Within HSE, orthorhombic Ba3AsN [Pnma] is found to have a calculated band gap of 1.10 eV. Within HSE, Cs2BrCl5 [R-3m] is found to have a calculated band gap of 3.92 eV. Within r2SCAN+rVV10, monoclinic Sr2Mg7As6 [P2/m] is found to have a calculated band gap of 1.65 eV. Pd2OCl2 [I41/amd] was studied in HSE, where its calculated band gap equals 2.50 eV. orthorhombic Li6MgBr6Cl2 [Imm2] was studied in r²SCAN, where its calculated band gap equals 5.67 eV. trigonal Li2B3N3Br2 [P321] was studied in HSE, where its calculated band gap equals 4.96 eV. monoclinic Rb2Li4Zn2Te7 [P2/m] was studied in r2SCAN+rVV10, where its calculated band gap equals 1.17 eV. tetragonal PdBeAs [P4/nmm] was studied in r²SCAN, where its calculated band gap equals 0.00 eV. triclinic LiSb3O4I2 [P1] was studied in r²SCAN, where its calculated band gap equals 2.39 eV. Within HSE, rhombohedral NaBiSe2 [R-3m] is found to have a calculated band gap of 1.70 eV. WMo2O9 [Amm2] was studied in HSE, where its calculated band gap equals 0.00 eV. CNCl [Pmmn] was studied in HSE, where its calculated band gap equals 7.09 eV. cubic Ag3TaTe4 [P-43m] was studied in HSE, where its calculated band gap equals 1.90 eV. Within HSE, trigonal K2PtC2 [P-3m1] is found to have a calculated band gap of 1.62 eV. hexagonal TiBeC [P-6m2] was studied in r²SCAN, where its calculated band gap equals 0.00 eV. cubic LiCaH3 [Pm-3m] was studied in HSE, where its calculated band gap equals 2.19 eV. Within r2SCAN+rVV10, Ba2ZnCl6 [I4/mmm] is found to have a calculated band gap of 4.29 eV. orthorhombic Ca2WO2N2 [Imma] was studied in HSE, where its calculated band gap equals 3.46 eV. orthorhombic Li4Sr3Ge2Sb2 [Immm] was studied in GGA-PBE, where its calculated band gap equals 0.00 eV. orthorhombic InNbO2Cl2 [Amm2] was studied in HSE, where its calculated band gap equals 2.47 eV. Within r2SCAN+D4, monoclinic Ga3Sb2H3 [P21] is found to have a calculated band gap of 0.96 eV. KBH4 [P3m1] (start: r²SCAN) was studied in GW (G0W0@r2SCAN), where its calculated band gap equals 9.48 eV. OsP2O [P21/m] was studied in HSE, where its calculated band gap equals 0.30 eV. rhombohedral Ru4AlSi3 [R3] was studied in r²SCAN, where its calculated band gap equals 0.00 eV. Within HSE, tetragonal indium arsenate [I-4] is found to have a calculated band gap of 4.64 eV. Within HSE, trigonal polonium dioxide [P-3m1] is found to have a calculated band gap of 1.25 eV. Within HSE, hexagonal ScGaO3 [P63/mmc] is found to have a calculated band gap of 4.71 eV. Within HSE, monoclinic sodium trifluoroberyllate [P21/c] is found to have a calculated band gap of 9.55 eV. Within r2SCAN+rVV10, cubic Tl3NbS4 [I-43m] is found to have a calculated band gap of 2.60 eV. Experiment gives it an optical gap of 2.5 eV (optical transmittance edge). chalcopyrite silver indium telluride was studied in HSE, where its calculated band gap equals 0.98 eV. In experiments on AgInTe2 (I-42d), the band gap is 0.96 eV (chalcopyrite). beta-mercury sulfide was studied in HSE06+D3, where its calculated band gap equals 0.43 eV. In the lab, HgS (F-43m) shows an optical gap of 0.54 eV (film, absorption edge from transmission and reflection). monoclinic double perovskite Sr2ScNbO6 was studied in HSE, where its calculated band gap equals 4.58 eV.